WMoO6 (P4/mmm) was studied in DFT-r2SCAN, where its V/N equals 13.6 Å³/atom.
Within rVV10, Fe2PdZn (P4/mmm, tetragonal) (remark: not the ground state) is found to have a V/N of 13.7 Å³/atom.
Within SevenNet-0 (machine-learned potential), PbGe5C2 (P3m1, trigonal) is found to have a V/N of 18.2 Å³/atom.
Within DFT-PBE, Ti4GeSi7 (C2) (+2.4% uniaxial strain along [001]) is found to have a V/N of 14.6 Å³/atom.
β-Sn3N4 was studied in CHGNet 0.3.0+D3(BJ) (machine-learned potential), where its V/N equals 17.0 Å³/atom.
Within SevenNet-0 (machine-learned potential), Sr2TiZrO6 (P4/mmm) is found to have a V/N of 13.5 Å³/atom.
ordered Mo0.375W0.625N (P-3m1, trigonal) was studied in PET-OMat-S (machine-learned potential) (remark: doubtful: the cells may differ in a second way, such as a distortion that only some of them made, so their differences needn't come from the stated change), where its V/N equals 10.1 Å³/atom.
Within DFT-PBEsol, Ta3CN2 (Amm2, orthorhombic) (+0.5% biaxial strain in the (010) plane) is found to have a V/N of 11.6 Å³/atom.
Within rigid-ion Morse (force field), ordered Ba0.5Sr0.5TiO3 (P4mm, tetragonal) (-0.8% biaxial strain in the (001) plane) (remark: doubtful) is found to have a V/N of 12.4 Å³/atom.
Within PET-MAD-S 1.6 (machine-learned potential), NbRuO4 (Cmmm, orthorhombic) is found to have a V/N of 11.1 Å³/atom.
Within DFT-PBE, GeWO5 (I4mm, tetragonal) (at 2 GPa) is found to have a V/N of 16.3 Å³/atom.
Measurements on unstrained CuTi2S4 (Fd-3m) find a volume of 17.89 Å³/atom (293 K, diffraction). Within DFT (LDA), cubic CuTi2S4 (-2% biaxial strain in the (001) plane) is found to have a V/N of 16.4 Å³/atom.
Measurements on RhSn (P213) find a volume of 16.90 Å³/atom (diffraction). Within PET-OMat-S (machine-learned potential), RhSn (P63/mmc) is found to have a V/N of 19.6 Å³/atom.
ordered AlP0.25As0.75 (Pmm2, orthorhombic) (+2.25% biaxial strain in the (001) plane) was studied in DFT-PBEsol, where its V/N equals 22.8 Å³/atom.
Within PET-OMAD-S (machine-learned potential), IrPt2PdSi4 (Pm, monoclinic) is found to have a V/N of 14.6 Å³/atom.
As measured, Zr2Ag (I4/mmm) at ambient pressure has a volume of 21.08 Å³/atom (diffraction). Within MEAM (force field), Zr2Ag (I4/mmm, tetragonal) (at 1.5 GPa) is found to have a V/N of 20.9 Å³/atom.
Within SevenNet-0 (machine-learned potential), BaSrSnTiO6 (F-43m, cubic) (at 5 GPa) is found to have a V/N of 13.1 Å³/atom.
When In2Si2O7 (C2/m) is measured, the volume is 11.89 Å³/atom (300 K, diffraction). Within DFT-PBEsol, thortveitite-type In2Si2O7 is found to have a V/N of 12.1 Å³/atom.
TiSn3S8 (R-3m, rhombohedral) (+1.5% biaxial strain in the (0001) plane) was studied in DFT-PBEsol, where its V/N equals 22.7 Å³/atom.
Experimentally, unstrained Ru (P63/mmc) has a volume of 13.57 Å³/atom (diffraction). hcp Ru (P63/mmc) (-2.4% biaxial strain in the (11-20) plane) was studied in GFN1-xTB (tight binding), where its V/N equals 13.6 Å³/atom.
Within DFT-PBE, Ca2SO (P4/mmm, tetragonal) is found to have a V/N of 19.2 Å³/atom.
Experimentally, unstrained CsSbP2O8 (P-3) has a volume of 15.50 Å³/atom (293 K, diffraction). Within optB88-vdW, CsSbP2O8 (P-3, trigonal) (+0.8% uniaxial strain along [0001]) is found to have a V/N of 15.8 Å³/atom.
Experimentally, Sn (I41/amd) has a volume of 27.06 Å³/atom (298 K, diffraction). Sn (P6_3/mmc, hexagonal) was studied in GFN1-xTB (tight binding), where its V/N equals 34.5 Å³/atom.
Within SCAN, Fe2PtNi9 (P4/mmm, tetragonal) is found to have a V/N of 11.0 Å³/atom.